eskolaite (chromic oxide)
functional: GGA-PBEsol
a-axis length: 4.843 Å
c-axis lattice parameter: 13.742 Å
lab value: a = 4.958 Å (corundum, 298 K)

cubic TmPt2 (Fd-3m)
functional: optB86b-vdW
a-axis length: 7.592 Å
lab value: a = 7.556 Å (MgCu2 type (C15))

NdB6 (Pm-3m)
functional: HSEsol
a-axis length: 4.102 Å
lab value: a = 4.128 Å (cubic)

orthorhombic silver niobium oxide (Pbcm)
functional: BLYP
a-axis length: 5.747 Å
unit-cell parameter b: 5.811 Å
c-axis lattice parameter: 15.777 Å
lab value: a = 5.547, b = 5.604, c = 15.642 Å (polycrystal, 295 K, on the paper's own axes)

Tl3AsSe3 (R3m)
functional: r2SCAN-L
a-axis length: 10.151 Å
c-axis lattice parameter: 7.170 Å
lab value: a = 9.8, c = 7.08 Å

Zr2InC MAX phase
functional: B3LYP
a-axis length: 3.391 Å
c-axis lattice parameter: 15.100 Å
lab value: a = 3.34, c = 14.91 Å (MAX phase)

NaCl-type terbium mononitride
functional: r²SCAN
a-axis length: 4.929 Å
lab value: a = 4.92 Å

β-dimolybdenum nitride
functional: rev-vdW-DF2
a-axis length: 4.242 Å
c-axis lattice parameter: 7.980 Å
lab value: a = 4.2, c = 8 Å (diffraction)

CsLaP4O12 (P21)
functional: rev-vdW-DF2
a-axis length: 7.252 Å
unit-cell parameter b: 9.335 Å
c-axis lattice parameter: 8.854 Å
interaxial angle β: 99.40 deg

rock-salt cerium monosulfide
functional: optB88-vdW
a-axis length: 5.721 Å
lab value: a = 5.779 Å (NaCl type, 298 K)

bixbyite lanthanum(III) oxide
functional: rVV10
a-axis length: 11.457 Å
lab value: a = 11.4 Å (C-type (cubic Mn2O3 type))

tetragonal BaMn2P2 (I4/mmm)
functional: revPBE
a-axis length: 4.001 Å
c-axis lattice parameter: 13.002 Å
lab value: a = 4.037, c = 13.061 Å

tetragonal YAg2 (I4/mmm)
functional: PBE0
a-axis length: 3.736 Å
c-axis lattice parameter: 9.242 Å
lab value: a = 3.701, c = 9.201 Å (MoSi2 type)

fluorite cadmium(II) fluoride (Fm-3m)
functional: BEEF-vdW
a-axis length: 5.518 Å
lab value: a = 5.41 Å (CaF2 type)

cubic gadolinium mononitride (Fm-3m)
functional: AM05
a-axis length: 4.926 Å
lab value: a = 4.974 Å

tetragonal CsAuBr3 perovskite (I4/mmm)
functional: LAK
a-axis length: 7.912 Å
c-axis lattice parameter: 11.547 Å
lab value: a = 7.759, c = 11.308 Å (tetragonal distorted perovskite, powder X-ray diffraction)